* CaAg4MgO4 (P-3m1): r2SCAN (remark: the magnetic order is undecided) max. atomic moment 0.25 Bohr magnetons, magnetic polarization J 0.05 T, magnitude of the spin polarization at the Fermi level 31 %, FM stabilisation energy against the most favourable competing order 0.0 meV per magnetic atom
* Ba5CuC2O2 (Pm): r2SCAN (remark: the magnetic order is undecided) max. atomic moment 0.04 Bohr magnetons, magnetic polarization J 0.02 T, magnitude of the spin polarization at the Fermi level 14 %
* Ni2O3 (Fdd2): r²SCAN+U max. atomic moment 1.11 Bohr magnetons, magnetic polarization J 0.52 T, magnitude of the spin polarization at the Fermi level 100 %, FM stabilisation energy against the most favourable competing order 8 meV per magnetic atom
* SnNb2Se4 (P-3m1): r²SCAN+rVV10 (remark: the magnetic order is undecided) max. atomic moment 0.06 Bohr magnetons, magnetic polarization J 0.02 T, magnitude of the spin polarization at the Fermi level 22 %, FM stabilisation energy against the most favourable competing order 1 meV per magnetic atom
* Ba3Sr6La6Al6Re4O35 (C2/m): r2SCAN max. atomic moment 1.14 Bohr magnetons, magnetic polarization J 0.00 T, FM stabilisation energy against the most favourable competing order -368 meV per magnetic atom
* Ti18TaFeC20 (I4/m): r2SCAN (remark: the magnetic order is undecided) max. atomic moment 2.25 Bohr magnetons, magnetic polarization J 0.00 T, magnitude of the spin polarization at the Fermi level 0.00 %, FM stabilisation energy against the most favourable competing order -3 meV per magnetic atom
* ZrTi2O5 (P21/c): r²SCAN+U max. atomic moment 0.63 Bohr magnetons, magnetic polarization J 0.00 T, FM stabilisation energy against the most favourable competing order -20 meV per magnetic atom
* Ti8Si (Pca21): r2SCAN max. atomic moment 0.48 Bohr magnetons, magnetic polarization J 0.00 T, magnitude of the spin polarization at the Fermi level 0.00 %, FM stabilisation energy against the most favourable competing order -5 meV per magnetic atom
* Ca2Fe2TaN5 (R-3m): r2SCAN max. atomic moment 3.25 Bohr magnetons, magnetic polarization J 0.00 T, magnitude of the spin polarization at the Fermi level 0.00 %, FM stabilisation energy against the most favourable competing order -113 meV per magnetic atom
* TiFeOs2 (Fm-3m): r2SCAN max. atomic moment 3.27 Bohr magnetons, magnetic polarization J 0.84 T, magnitude of the spin polarization at the Fermi level 87 %, FM stabilisation energy against the most favourable competing order 11 meV per magnetic atom
* GdIn2O4 (P63cm): r2SCAN max. atomic moment 6.85 Bohr magnetons, magnetic polarization J 0.00 T, FM stabilisation energy against the most favourable competing order -2 meV per magnetic atom
* LiCa3RuO6 (R-3c): HSE06 max. atomic moment 1.62 Bohr magnetons, magnetic polarization J 0.00 T, FM stabilisation energy against the most favourable competing order -21.1 meV per magnetic atom
* CaMn3Tc4O12 (Im-3): r²SCAN+U max. atomic moment 4.14 Bohr magnetons, magnetic polarization J 0.00 T, FM stabilisation energy against the most favourable competing order -168 meV per magnetic atom
* Cu4MgO5 (C2/c): r²SCANh max. atomic moment 0.68 Bohr magnetons, magnetic polarization J 0.00 T, FM stabilisation energy against the most favourable competing order -49 meV per magnetic atom
* Na15Co7O(CO3)14 (P-1): r²SCAN+U (remark: the magnetic order is undecided) max. atomic moment 2.64 Bohr magnetons, magnetic polarization J 0.01 T, FM stabilisation energy against the most favourable competing order -4 meV per magnetic atom
* Fe4Al2GeSi (P4/mmm): r2SCAN (remark: the magnetic order is undecided) max. atomic moment 0.19 Bohr magnetons, magnetic polarization J 0.09 T, magnitude of the spin polarization at the Fermi level 57 %, FM stabilisation energy against the most favourable competing order 3 meV per magnetic atom
* MnSc2HfSe6 (P-3m1): r²SCAN+rVV10 max. atomic moment 4.37 Bohr magnetons, magnetic polarization J 0.00 T, FM stabilisation energy against the most favourable competing order -21 meV per magnetic atom
* Fe3GeH (Pm-3m): r2SCAN max. atomic moment 2.47 Bohr magnetons, magnetic polarization J 1.79 T, magnitude of the spin polarization at the Fermi level 41 %, FM stabilisation energy against the most favourable competing order 31 meV per magnetic atom
* Mn5Fe (C2/m): r2SCAN max. atomic moment 3.69 Bohr magnetons, magnetic polarization J 0.00 T, magnitude of the spin polarization at the Fermi level 0.00 %
* BaMnFeS4 (C2/m): r2SCAN (remark: the magnetic order is undecided) max. atomic moment 3.61 Bohr magnetons, magnetic polarization J 0.00 T, FM stabilisation energy against the most favourable competing order -85 meV per magnetic atom
* Sr3Ti2TcO9 (C2/c): r²SCAN+U max. atomic moment 1.55 Bohr magnetons, magnetic polarization J 0.00 T, FM stabilisation energy against the most favourable competing order -67 meV per magnetic atom
* MoO2 (Fm-3m): r²SCAN+U max. atomic moment 1.32 Bohr magnetons, magnetic polarization J 0.77 T, FM stabilisation energy against the most favourable competing order 25 meV per magnetic atom
* YScMnNiIr (Pbcm): r2SCAN max. atomic moment 3.66 Bohr magnetons, magnetic polarization J 0.00 T, magnitude of the spin polarization at the Fermi level 0.00 %, FM stabilisation energy against the most favourable competing order -28 meV per magnetic atom
* K3RhO2 (Pnma): r2SCAN max. atomic moment 1.05 Bohr magnetons, magnetic polarization J 0.00 T, FM stabilisation energy against the most favourable competing order -3 meV per magnetic atom
* Mn3CrO2F4 (Ibca): r²SCAN+U max. atomic moment 4.18 Bohr magnetons, magnetic polarization J 0.09 T, FM stabilisation energy against the most favourable competing order -41.9 meV per magnetic atom
* ScTi2O5 (Cc): r²SCAN+U max. atomic moment 0.62 Bohr magnetons, magnetic polarization J 0.13 T, FM stabilisation energy against the most favourable competing order 1 meV per magnetic atom
* Li6Fe5CoAs6 (C222): r2SCAN max. atomic moment 2.88 Bohr magnetons, magnetic polarization J 0.00 T, magnitude of the spin polarization at the Fermi level 0.00 %
* MnSnO4 (P2/c): r²SCAN+U+rVV10 max. atomic moment 2.58 Bohr magnetons, magnetic polarization J 0.00 T, FM stabilisation energy against the most favourable competing order -2 meV per magnetic atom
* Ce2Co3Al (R-3m): r2SCAN (remark: the magnetic order is undecided) max. atomic moment 0.53 Bohr magnetons, magnetic polarization J 0.00 T, magnitude of the spin polarization at the Fermi level 0.00 %, FM stabilisation energy against the most favourable competing order -4 meV per magnetic atom
* PdGa2O3 (P2/m): r2SCAN (remark: the magnetic order is undecided) max. atomic moment 0.28 Bohr magnetons, magnetic polarization J 0.00 T, magnitude of the spin polarization at the Fermi level 0.00 %, FM stabilisation energy against the most favourable competing order -2 meV per magnetic atom
* NaMnO2 (C2/c): r2SCAN max. atomic moment 3.23 Bohr magnetons, magnetic polarization J 0.00 T, FM stabilisation energy against the most favourable competing order -40 meV per magnetic atom; vs observed: NaMnO2 (C2/m): ordered moment = 2.92 μB (for Mn, neutron powder diffraction)
* Sr2MnO3 (Pca21): r²SCANh max. atomic moment 3.89 Bohr magnetons, magnetic polarization J 0.00 T, FM stabilisation energy against the most favourable competing order -96 meV per magnetic atom